## cubic potassium niobate, +1.2% uniaxial strain along [111]
GGA-PBEsol results
average volume per atom: 13 Å³/atom
measured: unstrained KNbO3 (P4mm): volume 12.98 Å³/atom (diffraction)

## ordered Mg0.5Zn0.5GeO3 (Cm)
GGA-PBE results
CBM effective mass: 0.29 m_0